According to r2SCAN, at 300 K with vibrations, CaNi4B in P6/mmm has an equilibrium volume at 300 K (r2SCAN + phonons) of 12.36 Å3/atom. Experimentally, it has a volume of 12.68 Å³/atom (diffraction).
According to r2SCAN+rVV10, at 300 K with vibrations, stannite-type Cu2CdSiTe4 has an equilibrium volume at 300 K (r2SCAN + phonons) of 27.81 Å3/atom.
At the r2SCAN, at 300 K with vibrations level, Nb3AlC2 in P63/mmc shows an equilibrium volume at 300 K (r2SCAN + phonons) of 13.55 Å3/atom.
At the r2SCAN, at 300 K with vibrations level, CaMgSi (calcium magnesium silicide) in P4/nmm shows an equilibrium volume at 300 K (r2SCAN + phonons) of 23.67 Å3/atom. As measured, CaMgSi (Pnma) has a volume of 22.68 Å³/atom (100 K, diffraction).